Simulation summary

We ran r2SCAN+D3(BJ)-ATM on Hg1 O2 Sr1 (P6₃/mmc) (remark: without LO-TO splitting) and found that its highest-frequency Γ mode without LO–TO splitting is 728 cm^-1.

When C1 Cu3 In1 (Pm3̄m) is calculated with DFT-HSE06 (remark: without LO-TO splitting), the highest-frequency Γ mode without LO–TO splitting is 547 cm^-1.

When As2 Ba2 Mn1 O2 Zn2 (I4/mmm) (+1% (001) biaxial strain, out-of-plane dimension fixed) is calculated with DFT-r2SCAN (remark: without LO-TO splitting), the highest-frequency Γ mode without LO–TO splitting is 374 cm^-1.

When TiV2MoO6 (R3) (-1.2% biaxial strain in the (11-20) plane) is calculated with DFT-PBEsol (remark: without LO-TO splitting), the highest-frequency Γ mode without LO–TO splitting is 643 cm^-1.

We ran DFT-r2SCAN on ordered In₀.₄Al₀.₆P₀.₄Sb₀.₆ (R3m) (under 0.5 GPa pressure) (remark: without LO-TO splitting) and found that its highest-frequency Γ mode without LO–TO splitting is 433 cm^-1.

When N1 Sc6 Y2 (Fm3̄m) is calculated with SevenNet-0 (machine-learned potential) (remark: without LO-TO splitting), the highest-frequency Γ mode without LO–TO splitting is 310 cm^-1.

We ran SevenNet-0 (machine-learned potential) on Cu1 Ni1 Si2 Ta1 (I4̄m2) (remark: without LO-TO splitting) and found that its highest-frequency Γ mode without LO–TO splitting is 538 cm^-1.

When ordered Mg₀.₂Cd₀.₄Hg₀.₄Se (I4̄m2) (-2.4% [110] uniaxial strain) is calculated with DFT-PBEsol (remark: without LO-TO splitting), the highest-frequency Γ mode without LO–TO splitting is 293 cm^-1.

We ran DFT-r2SCAN on Ca3 Nb1 O4 (P2/c) (remark: without LO-TO splitting) and found that its highest-frequency Γ mode without LO–TO splitting is 498 cm^-1.

We ran DFT-HSE06 on Pd1 Te5 (P2/m) (+5.4% shear, axes [100] and [010]) (remark: without LO-TO splitting) and found that its highest-frequency Γ mode without LO–TO splitting is 189 cm^-1.

When Ir1 Pt4 (I4/m) is calculated with SevenNet-l3i5 (machine-learned potential) (remark: without LO-TO splitting), the highest-frequency Γ mode without LO–TO splitting is 156 cm^-1.

We ran DFT-PBEsol on C8 Ge3 Mo2 Ti3 (P3m1) (remark: without LO-TO splitting) and found that its highest-frequency Γ mode without LO–TO splitting is 709 cm^-1.

We ran DFT-PBEsol on Ge1 Si2 (I4₁/amd) (remark: without LO-TO splitting) and found that its highest-frequency Γ mode without LO–TO splitting is 482 cm^-1.

We ran SG4 on Pb3SnS4 (R-3m) (remark: without LO-TO splitting) and found that its highest-frequency Γ mode without LO–TO splitting is 234 cm^-1.

We ran DFT-PBEsol on Mg1 Se6 Zn5 (P3m1) (remark: without LO-TO splitting) and found that its highest-frequency Γ mode without LO–TO splitting is 323 cm^-1.

We ran BEEF-vdW on S1 Se1 W1 (R3m) (+1.5% (0001) biaxial strain, out-of-plane dimension fixed) (remark: without LO-TO splitting) and found that its highest-frequency Γ mode without LO–TO splitting is 397 cm^-1. In the lab, S1 Se1 W1 (Janus 2H-type monolayer, P3m1) shows a highest zone-centre phonon of 423 cm⁻¹ (monolayer, 10 K, Raman).